Calculations on H3 I1 Li4 O3 (space group P21/m) with MACE-MPA-0 (machine-learned potential) yield a minimum optical phonon frequency ω_min at the Γ point (imaginary modes negative) of 39.22 cm^-1. With PBE+D3(BJ), we obtain for Y2Se3 (yttrium(III) selenide) (space group R-3m) (fixed Bi2Se3 cell) a minimum optical phonon frequency ω_min at the Γ point (imaginary modes negative) of 54.50 cm^-1. Calculations on NiSi2 (space group Fm-3m) (-2.4% uniaxial strain along [001], other dimensions held) with GFN1-xTB (tight binding) yield a minimum optical phonon frequency ω_min at the Γ point (imaginary modes negative) of 184.1 cm^-1. Calculations on Al2 Ba3 In2 (space group Immm) with vdW-DF-C09 yield a minimum optical phonon frequency ω_min at the Γ point (imaginary modes negative) of 40.00 cm^-1. With PBE, we obtain for Zn3SSeTe (space group P3m1) a minimum optical phonon frequency ω_min at the Γ point (imaginary modes negative) of 38.73 cm^-1. Calculations on KBO2 (potassium metaborate) (space group Fd-3m) with PET-OMat-S (machine-learned potential) yield a minimum optical phonon frequency ω_min at the Γ point (imaginary modes negative) of -132.8 cm^-1. Calculations on La3 O8 Re1 (space group Cmcm) with MACE-MPA-0+D3(BJ) (machine-learned potential) yield a minimum optical phonon frequency ω_min at the Γ point (imaginary modes negative) of -81.66 cm^-1. With PBEsol, we obtain for SrY2CoO5 (space group Immm) a minimum optical phonon frequency ω_min at the Γ point (imaginary modes negative) of -39.15 cm^-1. Calculations on Mg2 O3 Zn1 (space group I4/mmm) (-0.8% strain applied along the [100] axis) with rigid-ion Morse (force field) yield a minimum optical phonon frequency ω_min at the Γ point (imaginary modes negative) of 169.4 cm^-1. Calculations on SnSiO4 (space group Ima2) with rigid-ion Morse (force field) yield a minimum optical phonon frequency ω_min at the Γ point (imaginary modes negative) of -89.64 cm^-1. With r2SCAN, we obtain for half-Heusler ZrPtSn a minimum optical phonon frequency ω_min at the Γ point (imaginary modes negative) of 165.3 cm^-1, a mean electronic dielectric constant ε∞ of 15.59, a n_avg (long-wavelength limit, mean over directions) of 3.949 and a birefringence Δn (ne − no) of 0.000. Calculations on Al1 In1 O3 (space group P63/mmc) (fixed InGaO3 cell) with PBE yield a minimum optical phonon frequency ω_min at the Γ point (imaginary modes negative) of 85.50 cm^-1. Calculations on Br1 Ta2 (space group C2/m) with PBEsol yield a minimum optical phonon frequency ω_min at the Γ point (imaginary modes negative) of -44.52 cm^-1. With CHGNet 0.3.0 (machine-learned potential), we obtain for 2H-silicon carbide (space group P63mc) (+1.5% biaxial (0001) strain at constant perpendicular cell length) a minimum optical phonon frequency ω_min at the Γ point (imaginary modes negative) of 154.8 cm^-1. With PBEsol, we obtain for N2 Nb1 Zr1 (space group P-6m2) a minimum optical phonon frequency ω_min at the Γ point (imaginary modes negative) of 163.9 cm^-1. Calculations on K2 Nb1 O6 Sb1 (space group Fm-3m) with SevenNet-0 (machine-learned potential) yield a minimum optical phonon frequency ω_min at the Γ point (imaginary modes negative) of 123.6 cm^-1. With PET-MAD-S 1.6 (machine-learned potential), we obtain for a 2D sheet of InTe (indium monotelluride) a minimum optical phonon frequency ω_min at the Γ point (imaginary modes negative) of 28.09 cm^-1. With GFN1-xTB (tight binding), we obtain for As2 In3 P1 (space group P3m1) ([0001] axis strained by +2%, remaining dimensions unchanged) a minimum optical phonon frequency ω_min at the Γ point (imaginary modes negative) of 24.11 cm^-1. With RPBE+D3, we obtain for Al2 N1 P1 (space group P3m1) a minimum optical phonon frequency ω_min at the Γ point (imaginary modes negative) of 143.1 cm^-1. With PBE, we obtain for Ge1 Si1 (space group P21/m) (ε_biax = +2.4% in the (001) plane) a minimum optical phonon frequency ω_min at the Γ point (imaginary modes negative) of 81.99 cm^-1. With EAM (force field), we obtain for Ag3 Al3 Cu4 (space group P3m1) a minimum optical phonon frequency ω_min at the Γ point (imaginary modes negative) of 26.00 cm^-1. When LaScO3 (Pnma) is measured, the refractive index is 2.15 (film, ellipsometry at 400 nm). With PBEsol, we obtain for LaScO3 (lanthanum scandate) (space group P-3m1) (fixed LaYO3 cell) a minimum optical phonon frequency ω_min at the Γ point (imaginary modes negative) of 26.76 cm^-1, a mean electronic dielectric constant ε∞ of 5.050, a n_avg (long-wavelength limit, mean over directions) of 2.247 and a birefringence Δn (ne − no) of -0.055. With PET-OMat-S (machine-learned potential), we obtain for As1 I1 La1 Na1 (space group P4/mmm) a minimum optical phonon frequency ω_min at the Γ point (imaginary modes negative) of -28.07 cm^-1. Calculations on Al1 Ga2 N2 P1 (space group P3m1) with PET-MAD-S 1.6 (machine-learned potential) yield a minimum optical phonon frequency ω_min at the Γ point (imaginary modes negative) of 59.35 cm^-1. With PET-OMat-S (machine-learned potential), we obtain for MnNiPI (space group P3m1) a minimum optical phonon frequency ω_min at the Γ point (imaginary modes negative) of 34.77 cm^-1. Calculations on marcasite-type ruthenium diphosphide (space group Pnnm) (ε_biax = -3% in the (100) plane) with PBEsol yield a minimum optical phonon frequency ω_min at the Γ point (imaginary modes negative) of 186.9 cm^-1. Calculations on Ag1 Cl6 Cs2 Sc1 (space group Fm-3m) with PBE yield a minimum optical phonon frequency ω_min at the Γ point (imaginary modes negative) of 36.79 cm^-1, a mean electronic dielectric constant ε∞ of 3.356, a n_avg (long-wavelength limit, mean over directions) of 1.832 and a birefringence Δn (ne − no) of 0.000. Calculations on TiWN2 (space group R-3m) (on the lattice of TiNbN2) with MACE-MPA-0 (machine-learned potential) yield a minimum optical phonon frequency ω_min at the Γ point (imaginary modes negative) of -130.0 cm^-1. With SevenNet-l3i5 (machine-learned potential), we obtain for P1 Pt2 (space group P4/nmm) (remark: doubtful: it relaxed to a cell whose proportions differ from the given one's by over 8%) a minimum optical phonon frequency ω_min at the Γ point (imaginary modes negative) of -40.75 cm^-1. Calculations on Hf2 O8 V1 W1 (space group C2/m) with MACE-MPA-0 (machine-learned potential) yield a minimum optical phonon frequency ω_min at the Γ point (imaginary modes negative) of -95.78 cm^-1. Calculations on Li2O (lithium oxide) (space group Fm-3m) (ε_biax = +3.6% in the (110) plane) with PBEsol yield a minimum optical phonon frequency ω_min at the Γ point (imaginary modes negative) of 360.5 cm^-1. With RPBE+D3, we obtain for wurtzite AlSb (space group P63mc) (-1.5% uniaxial strain along [0001]) a minimum optical phonon frequency ω_min at the Γ point (imaginary modes negative) of 44.27 cm^-1.